Calculated properties

| crystal | symmetry | system | theory | remark | result | measured |
|---|---|---|---|---|---|---|
| V2LaCs3O8 | P21/m | - | PBE+U | - | highest spin moment of any atom 0.000 Bohr magnetons | - |
| Al3Co2Sm | P6/mmm | (0001) biaxial strain, ε = +0.5% | WC | - | highest spin moment of any atom 5.532 Bohr magnetons | - |
| CrVO4 | Imma | - | HSE06 | - | highest spin moment of any atom 2.891 Bohr magnetons | CrVO4 (Cmcm): ordered moment = 2.1 μB (powder, for Cr, 4.2 K, low-resolution neutron diffraction) |
| AlFeLa2O6 | P4/mmm | at a pressure of 5 GPa | PBE | doubtful | highest spin moment of any atom 2.092 Bohr magnetons | - |
| CoFe3Sb8O16 | C222 | - | PBE+U | - | highest spin moment of any atom 3.740 Bohr magnetons | - |
| MoVSSe3 | P3m1 | at the lattice parameters of WMoSSe3 | HSE06 | doubtful | highest spin moment of any atom 1.256 Bohr magnetons | - |
| MnB2O4 | C2/c | - | PBE+U | - | highest spin moment of any atom 4.640 Bohr magnetons | - |
| silver chromium diselenide | R3m | +1% biaxial strain parallel to (0001), zero out-of-plane strain | PBE | - | highest spin moment of any atom 2.861 Bohr magnetons; E_strain 1.707 meV per atom; average in-plane stress (σxx + σyy)/2 (tensile > 0) 1.246 GPa | unstrained AgCrSe2 (R3m): ordered moment = 2.55 μB (for Cr, powder neutron diffraction) |
| FeBrCl | P4/nmm | - | PBE | - | highest spin moment of any atom 3.540 Bohr magnetons | - |
| Bi12Os4Eu | Im-3 | - | PBE+U | - | highest spin moment of any atom 6.760 Bohr magnetons | - |
| Ni4GdB4 | P42/nmc | - | PBE+U | - | highest spin moment of any atom 6.880 Bohr magnetons | - |
| VTi3O8 | P63mc | - | PBE | - | highest spin moment of any atom 0.659 Bohr magnetons | - |
| cubic rubidium manganese fluoride | - | +3% [110] uniaxial strain | LDA | - | highest spin moment of any atom 3.997 Bohr magnetons; E_strain 3.123 meV per atom; stress along the uniaxial loading direction (positive for tension) 2.504 GPa | - |
| Cr4AlCuS8 | F-43m | - | r2SCAN | - | highest spin moment of any atom 2.760 Bohr magnetons | ordered moment = 2.2 μB (for Cr, 2 K, powder neutron diffraction) |
| Ta2Mn2O7 | Fd-3m | - | PW91+U | not the ground state | highest spin moment of any atom 4.702 Bohr magnetons | - |
| rutile iron(II) fluoride | P42/mnm | - | MS2 | - | highest spin moment of any atom 3.558 Bohr magnetons | ordered moment = 4.05 μB (rutile, powder, for Fe, neutron diffraction) |
| VSeTe | - | sheet, biaxially strained in plane by -0.5% | AM05 | - | highest spin moment of any atom 1.192 Bohr magnetons | - |
| silver chromium disulfide | C2/m | - | PBE | - | highest spin moment of any atom 2.920 Bohr magnetons | AgCrS2 (R3m): ordered moment = 2.66 μB (for Cr, at 1.5 K, by neutron diffraction, on a powder) |
| Ni3CdCs4F12 | R-3m | - | PBE | - | highest spin moment of any atom 1.728 Bohr magnetons | - |
| V3TlK2F12 | R-3m | - | r2SCAN | - | highest spin moment of any atom 1.890 Bohr magnetons | - |
| Co2BaAs2O8 | R-3 | - | PBE+U | - | highest spin moment of any atom 2.730 Bohr magnetons | ordered moment = 2.5 μB (single crystal, for Co, 1.8 K, VSM) |
| KRuO4 | I41/a | +4.5% biaxial strain in the (110) plane, other dimensions held | PBEsol | - | highest spin moment of any atom 0.357 Bohr magnetons; average in-plane stress (σxx + σyy)/2 (tensile > 0) 1.739 GPa | KRuO4 (I41/a): ordered moment = 0.57 μB (for Ru, estimated from a single weak magnetic reflection, at 3.5 K, by neutron diffraction, on a powder) |
| cobalt(II) oxide | I-4m2 | applied [110]–[001] shear of +1.2% | PBE | - | highest spin moment of any atom 2.139 Bohr magnetons; E_strain 0.217 meV per atom; shearing stress 0.572 GPa | unstrained CoO (NaCl type, Fm-3m): ordered moment = 3.8 μB (for Co, extrapolated to 0 K) |
| SnFe2PbO6 | R3 | applied [1-100]–[11-20] shear of +2.25% | PBEsol | - | highest spin moment of any atom 3.739 Bohr magnetons | - |
| K3VSi2O7 | Cmcm | - | PBE+U | - | highest spin moment of any atom 1.880 Bohr magnetons | - |
| Ni4TiGeO8 | F-43m | +2.25% biaxial strain in the (111) plane | HSE03 | - | highest spin moment of any atom 1.700 Bohr magnetons | - |
| WNi2CoO6 | R3 | at a pressure of 6 GPa | HSE03 | - | highest spin moment of any atom 2.646 Bohr magnetons | - |
| Cr3CoS4Br4 | - | sheet | PBE | - | highest spin moment of any atom 2.848 Bohr magnetons | - |
| VCuBaF7 | C2 | - | PBE+U | - | highest spin moment of any atom 1.870 Bohr magnetons | - |
| FeCsS2 | Immm | +0.5% [010] uniaxial strain | PBEsol | - | highest spin moment of any atom 3.091 Bohr magnetons | - |
| AlCoBaF7 | C2/c | - | PBE+U | - | highest spin moment of any atom 2.780 Bohr magnetons | - |
| Eu2SrPBi | P4/mmm | at the lattice parameters of Ba2SrPBi | WC | - | highest spin moment of any atom 6.845 Bohr magnetons | - |